Simulation summary

Q: What does GGA-PBEsol give for CoFe4Ga (110) (space group No. 123) (8.1 Å film)?
A: The density of states within about 0.2 eV of the Fermi energy is 0.856 states/eV per atom, the spin polarisation in the vicinity of the Fermi level is -41.50 % and the largest local magnetic moment (spin contribution) is 2.723 μ_B.

Task: estimate the GGA-PBEsol result for Al2GeO5 (space group No. 63).
Answer: theoretical min. direct gap 3.994 eV

Q: What does GW (G₀W₀@r2SCAN) give for Al2B2GaN5 (010) (space group No. 44) (21.4 Å film)?
A: The theoretical E_g is 3.51 eV.

Q: What does MS-PBEl give for Y substituting for Mg in MgVO2 (space group C2/m) (1 in 8)?
A: The total spin moment per cell is 0.921 μ_B and the largest local magnetic moment (spin contribution) is 2.513 μ_B.

Task: estimate the r²SCAN result for a neutral Ir vacancy (site 1 of 2) in TaWIr6 (space group P-6m2) (24-atom cell).
Answer: density of states within about 0.4 eV of the Fermi energy 0.457 states/eV per atom

Q: What does GGA-PBEsol give for a magnesium-on-molybdenum substitution in CMo2 (space group No. 162) (1 in 18)?
A: The substitution energy E_sub is 0.60 eV.

Task: estimate the HSE result for neutral interstitial selenium in Bi2Se3 (space group No. 167) (30-atom cell).
Answer: theoretical maximum bandgap in the neighbourhood of the Fermi energy 1.147 eV and theoretical energy gap between occupied and unoccupied states 1.147 eV
As measured, undoped Bi2Se3 (rhombohedral tetradymite, R-3m) has a band gap of 0.22 eV (10 K, luminescence).

Q: What does HSE give for S2SeZn3 (10-10) (space group No. 157) (5.8 Å film)?
A: The E_surf is 0.40 J/m².

Task: estimate the MACE-MPA-0 (machine-learned potential) result for CoFe2MnPt2 (space group No. 99).
Answer: C44 113.1 GPa, polycrystalline Poisson's ratio ν (Hill average) 0.269, longitudinal sound velocity v_l (polycrystalline) 4.526 km s⁻¹, polycrystalline shear wave velocity 2.543 km s⁻¹ and Debye temperature from elastic constants 357.0 K

Q: What does LDA give for D019 SnTi3 (10-11) (6.9 Å film)?
A: The theoretical E_g is 0.00 eV.

Task: estimate the SCAN+rVV10 result for a (10-10) film of Hf6AgSb2 (about 13 Å thick (on the ordered crystal's own axes), with Zr for the outermost Hf).
Answer: theoretical E_g 0.00 eV

Q: What does LDA give for Mo2V5 (100) (space group No. 12) (4.5 Å film) (remark: doubtful: it includes the strain energy of another functional's geometry)?
A: The E_surf is 3.29 J/m².

Task: estimate the GGA-PBEsol result for Ge2TaZr2 (space group No. 127).
Answer: enthalpy of formation -0.80 eV per atom

Q: What does PET-OMat-S (machine-learned potential) give for BiPt8 (space group No. 12)?
A: The average volume per atom is 16.6 Å3/atom.

Q: What does PET-OMat-S (machine-learned potential) give for Cu3Ga8Ge4 (space group No. 5)?
A: The Voigt–Reuss–Hill shear modulus is 19.59 GPa, the polycrystalline Young's modulus (Hill) is 53.04 GPa, the maximum phonon frequency at Γ (simulation cell) is 204.3 cm-1, the ΔH_mix relative to CuGe4 (P3121) and CuGa4 (P3121) is -19.07 meV/atom, the polycrystalline Poisson's ratio ν (Hill average) is 0.354 and the longitudinal sound velocity v_l (polycrystalline) is 3.652 km s⁻¹.

Task: estimate the r²SCAN result for a neutral As vacancy (4-fold site) in YPdAs2 (space group C2/m) (32-atom cell).
Answer: average nearest-neighbor outward relaxation at the defect site -0.154 Å and largest displacement magnitude among host-lattice atoms 0.201 Å